Computed values

CuSr (space group P6_3/mmc, no. 194); r²SCAN; magnetic moment: 0.00 μ_B/atom
AlMoSi (space group P3_212, no. 153), (11-21) face; PET-MAD; ΔE_ads of undissociated H2O (relaxed and computed with an ML potential): -1.01 eV
IrAuTe4 (space group P2/m, no. 10), (100) face; r2SCAN+rVV10; surface formation energy: 0.47 J m-2
V2Al4O9 (space group P-3c1, no. 165); r2SCAN+U; theoretical density: 4.31 g/cm³; formation energy with respect to competing phases: 36 meV/atom
V5Te4 (space group C2/m, no. 12); r2SCAN+rVV10; elongation of the Wulff shape: 2.89; ECS flatness: 1.15; percentage area of the main crystallographic form in the equilibrium habit: 38 %; mean specific surface energy of the Wulff polyhedron: 0.601 J m-2; 5 nm particle formation energy: -0.402 eV atom⁻¹; ECS sphericity: 0.76
Lu2CaO4 (space group Pnma, no. 62); an optimally tuned hybrid (PBE-based, with a spin-orbit correction); calculated Eg,dir − Eg,fund (OT hybrid functional): 0.00 eV
Al2InAs3 (space group Cc, no. 9), Co_In; r2SCAN+rVV10, against HSE06's band edges; acceptor level above the VBM: 0.19 eV; ionization energy of the deepest defect level, measured from the nearer band edge: 0.19 eV
Bi3O2Se3 (space group I4/mmm, no. 139); r2SCAN+D4; calculated VBM–CBM gap: 0.62 eV
Ti3GaC2 (space group P63/mmc); r²SCAN; incompressibility: 173 GPa
alumotantite (aluminum tantalate); HSE06 with spin-orbit coupling where it matters, at 300 K; electron density-of-states effective mass (HSE06): 2.29 m₀
Mg2CdSe3 (space group Cmc21); r²SCAN; theoretical density: 4.06 g/cm³; formation energy with respect to competing phases: 1 meV/atom; cohesive energy: 3.25 eV atom⁻¹
Ga2Co5Mn (space group R-3m, no. 166), (11-20) face; r²SCAN; surface formation energy: 2.07 J m-2
Sn3Hf12AuO32 (space group P1, no. 1); r²SCAN; volume: 12.2 A^3/atom
weberite-type U2Ba2O7; HSE; calculated VBM–CBM gap: 3.50 eV
LaNi12B6 (space group Cmc21); r²SCAN; incompressibility: 204 GPa
GeO (space group P212121); HSE; calculated VBM–CBM gap: 1.47 eV
BaHf3N4 (space group P63/mmc); r²SCAN; E_f: -1.68 eV atom⁻¹
tetradymite-type Hf2PTe2; r2SCAN+rVV10; E_f: -1.18 eV atom⁻¹
V4MnNiO12 (space group C2, no. 5); r2SCAN+U; volume: 13.6 A^3/atom
triclinic CaGe2O5; r²SCAN; theoretical density: 4.83 g/cm³; formation energy with respect to competing phases: 6 meV/atom; cohesive energy: 5.26 eV atom⁻¹ [expt.: CaGe2O5 (phase not stated): density 4.86 g/cm³]
Re2KO4F7 (space group P2/c, no. 13); r2SCAN+rVV10; incompressibility: 22 GPa
zinc-blende gallium arsenide (space group F-43m, no. 216); evGW0 from r2SCAN; minimum direct band gap (evGW0): 1.56 eV [expt.: band gap 1.42 eV (zincblende, 300 K, spectroscopic ellipsometry)]
Mg7Ba2 (space group R-3m, no. 166); r²SCAN; magnetic moment: 0.00 μ_B/atom
ZnWO4 (space group P2/c); r²SCAN; theoretical density: 7.90 g/cm³; formation energy with respect to competing phases: -55 meV/atom; cohesive energy: 5.59 eV atom⁻¹ [expt.: density 7.87 g/cm³]
ordered CuAlTe1.5Se0.5 (space group C2, no. 5); HSE; calculated minimum direct band gap: 2.05 eV
Bi8Ga15VP8 (space group C2, no. 5); r2SCAN+rVV10; volume: 25.0 A^3/atom
niobium monosulfide (space group P-6m2, no. 187); r²SCAN; calculated VBM–CBM gap: 0.00 eV
gamma′-GaNi3, (111) face, slab: large; r²SCAN; DFT-r2SCAN adsorption energy of atomic hydrogen: -0.83 eV; CO adsorption energy using the regularized-restored SCAN (r²SCAN) functional: -2.152 eV; r2SCAN adsorption energy of H relative to that of CO: 1.32 eV
hcp hafnium (space group P6_3/mmc, no. 194); r²SCAN; mean energy for a set of vacant lattice sites: 2.57 eV
Zr5Ge2Sb2 (space group Cmce, no. 64); r²SCAN; E_f: -0.90 eV atom⁻¹
AlLaLi (space group Pnma, no. 62); r²SCAN; volume: 24.2 A^3/atom
NbTi2Si (space group Cmcm, no. 63); r²SCAN; volume: 16.3 A^3/atom